- LiGa2SbSe2 (I-4m2): r2SCAN+rVV10 density 4.75 g/cm3, energy relative to competing phases 64 meV atom⁻¹, E_coh per atom 3.35 eV per atom
- TlBiF4 (R-3m): r²SCAN density 7.39 g/cm3, E_coh per atom 3.67 eV per atom
- Rh2CoGa (P4/mmm): r²SCAN heat of formation -0.4 eV per atom
- SrPtAs (P-6m2): r²SCAN heat of formation -1.2 eV per atom
- P4O7S (P1): r2SCAN+rVV10 V/N 15 Å³/atom
- Lu2S3 (Pnma): r2SCAN+rVV10 (remark: without LO-TO splitting) highest phonon wavenumber at q = 0 (without LO–TO splitting) 358 cm⁻¹; vs experimental value: Lu2S3 (R-3c): highest zone-centre phonon 312 cm⁻¹ (doped, highest Raman peak)
- chalcopyrite zinc silicon phosphide (I-42d): HSE calculated E_gap 2.0 eV; vs experimental value: band gap 2.14 eV (124 K, pseudodirect or indirect, weak, E perpendicular to c, possibly defect-related, absorption)
- KGe5As5P2 (C2/m): r2SCAN+rVV10 calculated E_gap 1.0 eV
- Pd4GaSi3 (R3): r2SCAN+rVV10 heat of formation -0.4 eV per atom
- Rb4Na2Zn2O5 (C2/m): r2SCAN+rVV10 calculated Kane energy E_P of the lowest direct interband transition 1.05 eV
- Zn4P2Se (I-4m2): HSE calculated E_gap 1.2 eV
- CsY(TeO3)2 (P-3): r2SCAN+rVV10 density 3.94 g/cm3, energy relative to competing phases 141 meV atom⁻¹, E_coh per atom 4.65 eV per atom
- monoclinic cesium tin chloride: r2SCAN+rVV10 pressure dependence of the mean index of refraction d⟨n⟩/dP 85.46 10⁻³ per GPa, largest stress-optical coefficient 115.6 per TPa, largest longitudinal-mode acousto-optic figure of merit 473.61 10⁻¹⁵ s³/kg, Brillouin figure (n⁷p²/ρv)_max 1914.5 10⁻⁹ m² s/kg
- NaLaGeSe4 (P21): HSE calculated minimum direct energy gap 2.48 eV
- Ba2SrWO6 (P21/c), temperature: 300: r²SCAN coherence fraction κ_C/(κ_P + κ_C) at 300 K from r2SCAN BTE calculations 45 %, four-phonon scattering fraction for heat-carrying modes at 300 K from the Boltzmann transport equation with r2SCAN 28 %
- Ti3Mo2Zn (P-3m1): r²SCAN r2SCAN resistivity of a square wire of width 8 nm at 300 K 58.7 μΩ cm